Simulation summary

r2SCAN+D3(BJ) gives BeGePAs in I212121, No. 24 (remark: doubtful: it includes the strain energy of another functional's geometry) an enthalpy of formation of -0.28 eV/atom.
PET-OMAD-S (machine-learned potential) gives HfTi4ZrN6 in P4/mmm, No. 123 a compression modulus of 249 GPa.
Experiment gives InP (F-43m) a volume of 25.03 Å³/atom (diffraction). r2SCAN+SOC gives zinc-blende InP in F-43m a volume of 25.7 Å^3/atom.
r²SCAN gives Sc2InAl2N5 in C2/m (+1% biaxial strain in the (001) plane) a cell length a of 10.25 Å, a lattice constant b of 3.138 Å, a c lattice constant of 7.625 Å, a mass per unit volume of 5.152 g/cm^3, a mean nearest-neighbor separation of 2.085 Å and a smallest first-neighbour distance of nitrogen of 2.031 Å.
GGA-PBEsol predicts that InGaN2 in R3m, No. 160 has a lowest q = 0 optical phonon frequency ν_opt (minus sign if imaginary) of 62.67 1/cm.
optB88-vdW gives AlB2-type BaGa2 a density of states within about 0.2 eV of the Fermi energy of 0.655 states/eV per atom and a Fermi-surface average of v_F of 2.866 10⁵ m/s.
r²SCAN predicts that Mg2SeTe in R-3m, No. 166 has a harmonic average of the effective mass of holes over crystal directions of 0.346 m0 and an energy relative to the P3m1 phase of 53.00 meV atom⁻¹.
PET-OMAD-S (machine-learned potential) predicts that Cs3As in Fm-3m, No. 225 has a lowest q = 0 optical phonon frequency ν_opt (minus sign if imaginary) of 51.59 1/cm.
MACE-MPA-0 (machine-learned potential) gives CsNaMoCl6 in P312, No. 149 (biaxial ε_∥ = -2.4%, (0001) plane) a lowest q = 0 optical phonon frequency ν_opt (minus sign if imaginary) of 22.67 1/cm.
PET-OMat-S (machine-learned potential) gives RuNiAgAl2 in I4mm, No. 107 a Hill shear modulus of 68.01 GPa, a Hill-averaged Young's modulus of 175.8 GPa, a c11 of 222.0 GPa, a c12 of 112.7 GPa, a c13 of 106.4 GPa and a c33 of 185.0 GPa.
GGA-PBEsol gives Nb2Pd in I4/mcm (-2.4% biaxial strain in the (001) plane) a volume of 16.5 Å^3/atom.
HSE predicts that BePbSb2 in I-42d (+2% biaxial strain in the (100) plane) has a calculated energy band gap of 0.00 eV.